DFT results

Ba3Lu4O9 (R32) / r2SCAN / V/N 16.2 Å³ per atom; vs experiment: Ba3Lu4O9 (R3): volume 16.24 Å³/atom (diffraction)
TlAsTeO6 (Imma, no. 74) / r2SCAN / heat of formation -1.12 eV/atom
NiFeO(AsO4) (P4_122, no. 91) / r2SCAN+U / largest local moment 4.01 μB / saturation magnetic polarisation Js 0.00 T / E(lowest non-FM order) − E(FM) -50.4 meV per magnetic atom
RbAlTe2 (I4/mcm, no. 140) / PBE / V/N 35.9 Å³ per atom